DFT results

formula; space group; case; theory; atomic volume [A^3/atom]; lab value
Au4In3Sn; #25; (010) in-plane biaxial strain of +3%; GGA-PBE; 22.4; -
TaSiC2; #156; P3m1-type order, 12% pairs of dissimilar atoms; GGA-PBE; 12.4; -
Sn3C3Si2; #156; -; GGA-PBE; 17.5; -
rock-salt CdTe; #225; -; r²SCAN; 28.2; CdTe (F-43m): volume = 34.01 Å³/atom (diffraction)
TaHfSi2; #166; -; GGA-PBE; 18.1; -
ordered SnS0.25Se1.75; #6; -; PBE+D3(BJ); 26.5; -
Co3Ni3Cd2N2; P-4m2; -; GGA-PBEsol; 10.9; -
cubic Laves phase CaRh2; -; 5 GPa; PET-OMat-S (machine-learned potential); 17.3; -